Simulation summary

With GFN1-xTB (tight binding), we obtain for monoclinic NbPtSe4 (space group P2/m, no. 10) (at 2 GPa) a theoretical band gap of 0.00 eV. With optB88-vdW, we obtain for hexagonal SrScCu10 (space group P6/mmm, no. 191) ([0001] axis strained uniaxially by +3%) a theoretical band gap of 0.00 eV. With DFT-PBEsol, we obtain for monoclinic CdMnSe2 (space group Pm, no. 6) ((100)-plane biaxial strain: +3%, cell clamped out of plane) a theoretical band gap of 0.74 eV. Calculations on cubic SrF2 (space group Fm-3m, no. 225) with GW (G0W0 from PBE) yield a theoretical band gap of 10.25 eV. Calculations on rhombohedral ordered Ta0.5Nb0.5 (space group R-3m, no. 166) with DFT (LDA) yield a theoretical band gap of 0.00 eV. Calculations on β-BiI (space group C2/m) with r2SCAN0 yield a theoretical band gap of 1.97 eV. In experiments on it, the band gap is 0.12 eV (at 316 K, by angle-resolved photoemission, on a single crystal). Calculations on trigonal Ga4Al2P3As3 (space group P3m1, no. 156) ([11-20] axis strained uniaxially by +0.5%) with DFT-r2SCAN yield a theoretical band gap of 1.20 eV. With PBE+D3(BJ), we obtain for β-GaS (space group P63/mmc, no. 194) a theoretical band gap of 1.54 eV. In the lab, it shows a band gap of 2.5 eV. With RPBE, we obtain for tetragonal ordered Ba0.5Sr0.5HfO3 (space group P4/mmm, no. 123) (biaxial ε_∥ = -0.8%, (110) plane) a theoretical band gap of 3.63 eV. Calculations on 2H-CuGaO2 (space group P63/mmc) with rVV10 yield a theoretical band gap of 0.67 eV. In the lab, CuGaO2 (delafossite) shows an optical gap of 3.6 eV (direct absorption edge). With MS2, we obtain for CoCuSn2 (space group P-3m1) (-1.5% biaxial strain in the (11-20) plane) a theoretical band gap of 0.00 eV. Calculations on GeSb2S4 (space group R3m) with HSEsol yield a theoretical band gap of 0.35 eV. Calculations on Sr2CuO3 (space group Immm) (+1.5% biaxial strain in the (001) plane, other dimensions held) with DFT-PBEsol yield a theoretical band gap of 0.00 eV. Measurements on unstrained Sr2CuO3 (single-chain cuprate, Immm) find a band gap of 1.5 eV. Calculations on orthorhombic InAg3O2 (space group Cmce, no. 64) with DFT (LDA) yield a theoretical band gap of 0.00 eV. Calculations on trigonal GaB3As2Sb2 (space group P3m1, no. 156) ([0001] axis strained uniaxially by +1.6%) with DFT-PBEsol yield a theoretical band gap of 0.00 eV. With mBJ, we obtain for trigonal Zn3S2Se (space group P3m1, no. 156) a theoretical band gap of 2.95 eV.